Computed values

formula  symmetry  system  theory  result  measured
PbAl2HfO6  Imm2  -  PBE  formation energy -2.58 eV/atom  -
TiBi2PbO6  R32  at a pressure of 6 GPa  r2SCAN  direction-averaged hole mass m_h (harmonic mean) 0.678 m_e  -
ordered Al1.5Ga0.5O3  R3  -  HSE06@PBE  calculated VBM–CBM gap 6.31 eV  Al1.5Ga0.5O3 (alloy, R-3c): band gap 7.88 eV (film, XPS energy-loss onset)
WTaN2  Cm  (001) biaxial strain, ε = -0.8%  PBEsol  V/N 11.9 A^3/atom  -
GeBi4Te7  P-3m1  -  LDA  effective mass of electrons 0.11 m_e  electron mass 0.27 m_e (conductivity mass, strongly degenerate n-type, reflectivity)
HfZr3O8  Amm2  -  LAK  effective mass of electrons 0.91 m_e  -
ordered W0.25Mo0.75N  P-6m2  +3.6% shear, axes [11-20] and [1-100]  PBEsol  ⟨d_NN⟩ 2.132 Å; shortest center-to-vertex distance in the Mo coordination polyhedron 2.125 Å; maximum first-shell bond length around molybdenum 2.232 Å  -
AuBiCl4  Cmmm  -  PBE+D3(BJ)  V/N 28.8 A^3/atom  -
Al2GaAsSb2  P3m1  (0001) biaxial strain, ε = -1.5%  B3PW91  calculated VBM–CBM gap 1.15 eV  -
Be2CaAs2  P-3m1  +2% strain applied along the [0001] axis  r2SCAN  strain energy 3.042 meV per atom; σ (uniaxial, tension positive) 2.783 GPa  -
SnZrPtSe6  -  2D sheet, in the HfZrSnSe6 lattice  HSEsol  conduction band minimum below the vacuum level 5.01 eV  -
InS  -  2D sheet, in the InSe lattice  LDA  VBM depth below vacuum 6.33 eV  -